First-principles data

rhombohedral InSb in #166 (in the unit cell of AlSb) was studied in DFT (LDA), where its near-Fermi-level density of states (DOS, window half-width ≈ 0.2 eV) equals 0.490 states/eV per atom and its Fermi velocity averaged over the Fermi surface equals 14.01 10⁵ m/s.
rhombohedral GaIn4P3Sb2 in #160 was studied in DFT (PBEsol), where its formation enthalpy equals -0.08 eV atom⁻¹.
Within SevenNet-l3i5 (machine-learned potential), SnSi5C6 in Cm is found to have an isotropic shear modulus μ (Hill approximation) of 122.2 GPa, a Young's modulus (Voigt–Reuss–Hill average) of 303.0 GPa, a ν_H of 0.239, an empirical Vickers hardness estimate of 18.46 GPa, a longitudinal acoustic velocity (polycrystalline average) of 9.392 km/s and a S-wave velocity of the polycrystalline material of 5.497 km/s.
Within DFT (PBEsol), orthorhombic Sn2Au3Pd3 in #38 is found to have a computed band-gap energy of 0.00 eV.
trigonal NbTaHfC3 in #164 (P-3m1 configuration, 33% heteroatomic pairs) was studied in DFT (PBE), where its near-Fermi-level density of states (DOS, window half-width ≈ 0.4 eV) equals 0.307 states/eV per atom and its energy per atom referenced to the P3m1 atomic arrangement equals 3.485 meV/atom.
trigonal Al3PAsSb in #156 was studied in DFT (PBE) (remark: without LO-TO splitting), where its ω_max(Γ) equals 407 cm^-1.
Within DFT (PBEsol), Ga2AlSbAs2 in I-4m2 (remark: doubtful: the gap is so narrow that the bands may be inverted) is found to have a harmonic average of the effective mass of holes over crystal directions of 0.069 m_e.
cubic Al4AsP3 in #215 (under biaxial strain of +1.5% in the (111) plane) was studied in PBE0, where its computed band-gap energy equals 2.58 eV.
A sheet of PbSe (+2.4% biaxial strain in its plane) was studied in DFT (PBEsol), where its computed band-gap energy equals 1.27 eV.
rutile-type WO2 (under biaxial strain of -0.8% in the (001) plane) was studied in PET-MAD-S 1.6 (machine-learned potential), where its volume equals 10.9 Å3/atom. Experimentally, unstrained WO2 (P21/c) has a volume of 11.09 Å³/atom (diffraction).
monoclinic Al4S3Se3 in #10 was studied in DFT (LDA), where its volume equals 19.5 Å3/atom.
MoReTe4 in P-6m2 was studied in DFT (r2SCAN), where its near-Fermi-level density of states (DOS, window half-width ≈ 0.2 eV) equals 0.327 states/eV per atom, its spin polarization around the Fermi energy equals 79.42 % and its highest spin moment of any atom equals 1.010 μB.
tetragonal Ga3B2N5 in #119 (under +4.5% shear between [001] and [110]) was studied in LAK, where its computed smallest valence-to-conduction band gap at the same k-point equals 3.522 eV.
Within LDA+U, Cu2O in Pn-3m (remark: without LO-TO splitting) is found to have an ω_max(Γ) of 672 cm^-1. In the lab, it shows a highest zone-centre phonon of 605 cm⁻¹ (cuprite, single crystal, infrared reflectance with Kramers-Kronig transformation).
Li4Fe4As3Bi in P4mm (spins ferromagnetic) was studied in AM05, where its formation enthalpy equals -0.25 eV atom⁻¹.
Within r2SCAN+D3(BJ), hexagonal LiNa2SbO4 in #187 is found to have a volume of 12.5 Å3/atom.